DFT results

r²SCAN+U gives TiV₃O₆ in R3 a calculated band gap of 0.55 eV. HSE predicts that Sc₂ZrC₂Cl₂ in R3̄m has a calculated band gap of 0.09 eV. HSE predicts that Tl₂SnF₆ in P3̄m1 has a calculated band gap of 5.49 eV. GGA-PBE predicts that CuHgSI in Pna2₁ has a calculated band gap of 0.37 eV. r²SCAN+rVV10 predicts that TaI5 in P-1 has a calculated band gap of 1.25 eV. HSE gives NaGe₂N₃ in Cmc2₁ a calculated band gap of 4.04 eV. DD-r²SCANH with spin-orbit coupling gives Mg₃CdS₄ in Cmmm a calculated band gap of 3.32 eV. HSEsol gives wurtz-kesterite Li₂ZnSnSe₄ a calculated band gap of 2.59 eV. As measured, Li2ZnSnSe4 (Pc) has a band gap of 1.87 eV (monoclinic). GGA-PBE gives LaCoTeO₆ in P3̄1c a calculated band gap of 1.44 eV. HSE gives MnGa₂Se₄ in I4̄2m a calculated band gap of 1.92 eV. In experiments on MnGa2Se4 (defective chalcopyrite, I-4), the band gap is 2.67 eV (single crystal, 0 K, temperature-dependent optical absorption). r²SCAN predicts that Mg₃H(BH₄)₅ in Cc has a calculated band gap of 6.57 eV. r²SCAN+U+rVV10 gives VO₂F in Pm a calculated band gap of 1.21 eV. r²SCAN+rVV10 gives Na3Sr3GaP4 in P63mc a calculated band gap of 1.01 eV. r²SCAN+rVV10 gives CaPdCl₆ in P3̄1c a calculated band gap of 1.72 eV. HSE06 with spin-orbit coupling predicts that CuGaSiSe₄ in I4̄ has a calculated band gap of 2.58 eV. HSE gives KAlF₄ in P4/mbm a calculated band gap of 9.55 eV. HSE gives Cs₂P₄S₁₁ in C2 a calculated band gap of 2.68 eV. HSE predicts that RhNbI7 in C2/m has a calculated band gap of 0.94 eV. r²SCAN predicts that CdBrF in Imma has a calculated band gap of 2.74 eV. HSE06+D3 predicts that AgGaGeTe₄ in I4̄ has a calculated band gap of 1.00 eV. r²SCAN+U predicts that Mn2CrO6 in P1 has a calculated band gap of 0.55 eV. HSE gives Sr₂MgZnSi₂ in Pmc2₁ a calculated band gap of 0.00 eV. HSE gives TaWO₅I in Cm a calculated band gap of 0.92 eV. HSEsol predicts that BaY₂Se₄ in Pm has a calculated band gap of 2.21 eV. r²SCAN predicts that NaCa2In in Fm-3m has a calculated band gap of 0.00 eV. r²SCAN predicts that Zr2SiO6 in C2/c has a calculated band gap of 4.56 eV. r²SCAN gives Mn₂Rh₂B in I4/mcm (NM calculation) a calculated band gap of 0.00 eV. r²SCAN predicts that Ni₃GeAs₅ in Pmn2₁ has a calculated band gap of 0.00 eV. evGW0 gives MgBe₃Si₄N₈ in P2₁ a calculated band gap of 7.67 eV. DD-RSH-CAM with spin-orbit coupling predicts that Sr3NCl3 in Pm-3m has a calculated band gap of 2.98 eV. HSE gives LuOCl in R3̄m a calculated band gap of 6.07 eV. r²SCANh predicts that Fr₂GeH₆ in Fm3̄m has a calculated band gap of 2.34 eV.